SCAN+rVV10 gives LiCdP [R-3m, rhombohedral] a harmonic mean of the directional hole effective masses of 0.260 m₀.

HSE12s+SOC gives TiAuIn2 [P4/mmm, tetragonal] (-2.4% strain applied along the [001] axis) a lowest Γ-point phonon frequency excluding acoustic modes (imaginary reported as negative) of 55.89 1/cm.

r2SCAN meta-GGA gives VPt3 [Pm-3m] (+1.5% uniaxial strain along [001]) a mean atomic volume of 14.9 Å3/atom. Measurements on unstrained VPt3 (Pm-3m) find a volume of 14.59 Å³/atom (diffraction).

DFT-LDA gives Sc2AlN3 [C2/c, monoclinic] a mean atomic volume of 10.1 Å3/atom.

DFT-LDA predicts that Al4S4TeSe [Cm, monoclinic] has a mean atomic volume of 21.3 Å3/atom.

r2SCAN meta-GGA predicts that double perovskite Ba2ScNbO6 (remark: without LO-TO splitting) has a highest phonon wavenumber at q = 0 (without LO–TO splitting) of 794 1/cm.

DFT (PBEsol) gives Sr2ZrTiO6 [Pm] a longitudinal wave velocity of the polycrystalline aggregate of 5.498 km s⁻¹, a S-wave velocity of the polycrystalline material of 2.830 km s⁻¹ and a θD from the mean sound velocity of 365.4 K.

HSEsol predicts that TiMnRhGe [F-43m, cubic] has a calculated bandgap energy of 1.05 eV.

MACE-MPA-0 (machine-learned potential) predicts that NaInO2 [P63/mmc, hexagonal] has a mean atomic volume of 13.1 Å3/atom.

PET-MAD-S 1.6 (machine-learned potential) gives KAsF4 [C2, monoclinic] ((001)-plane biaxial strain: +0.75%) a mean atomic volume of 17.1 Å3/atom.

r2SCAN meta-GGA predicts that Ti3MoSi2 [P4/mmm, tetragonal] has a mean atomic volume of 15.0 Å3/atom.

r2SCAN meta-GGA predicts that HgCd4STe4 [R3m, rhombohedral] ((0001)-plane biaxial strain: +1.6%) has a lowest Γ-point phonon frequency excluding acoustic modes (imaginary reported as negative) of 17.99 1/cm.

EAM (force field) gives CoPdNi4 [Cmmm, orthorhombic] ((001)-plane biaxial strain: +1.5%) an E_strain of 2.547 meV per atom and a mean biaxial stress (tension positive) of 2.209 GPa.

r2SCAN meta-GGA predicts that ZnCu [P-6m2, hexagonal] has an in-plane ρ0 × λ (⊥ c) of 7.279 10⁻¹⁶ Ω m² and a ρλ figure of merit for c-axis transport of 7.710 10⁻¹⁶ Ω m².

DFT (PBEsol) predicts that HfAuAl [F-43m, cubic] has a Voigt–Reuss–Hill shear modulus of 63.08 GPa, a Hill-averaged Young's modulus of 163.6 GPa, a stiffness matrix element C11 of 200.6 GPa, a stiffness matrix element C12 of 101.3 GPa and a stiffness matrix element C44 of 74.03 GPa.

DFT-LDA predicts that NiBiIn4 [P4/mmm, tetragonal] has an E_form of 0.01 eV/atom.

LDA (VWN) predicts that RbBrF2 [P63/mmc, hexagonal] (+2.25% [0001]/[1-100] shear strain) has a calculated minimum direct energy gap of 2.728 eV.

PET-MAD-S 1.6+D3(BJ) (machine-learned potential) predicts that Bi3InS6 [R3m, rhombohedral] ((0001)-plane biaxial strain: +1.5%) (remark: without LO-TO splitting) has a highest phonon wavenumber at q = 0 (without LO–TO splitting) of 271 1/cm.

DFT (PBEsol) gives BaCa2I6 [P-31m, trigonal] an E_form of -1.86 eV/atom.

r2SCAN meta-GGA predicts that CdInGaSe2Te2 [C2, monoclinic] (at 1 GPa) (remark: without LO-TO splitting) has a highest phonon wavenumber at q = 0 (without LO–TO splitting) of 241 1/cm.

r2SCAN meta-GGA gives Rb2LiIrBr6 [P-3m1, trigonal] ((11-20)-plane biaxial strain: -1.2%) an E_strain of 0.780 meV per atom and a mean biaxial stress (tension positive) of -0.350 GPa.

CHGNet 0.3.0 (machine-learned potential) gives Ca2Co4B4ON [Cmmm, orthorhombic] (-2.4% strain applied along the [100] axis) a lowest Γ-point phonon frequency excluding acoustic modes (imaginary reported as negative) of -82.47 1/cm.

DD-r2SCANH predicts that Cs3RbAu2P2 [Pm, monoclinic] has a calculated bandgap energy of 1.69 eV.

DFT (PBEsol) gives HfTaNbC3 [P3m1] (+2.4% biaxial strain in the (11-20) plane) an electron-phonon coupling constant λ of 0.666 and a conduction-electron mean free path at 300 K of 4.775 nm.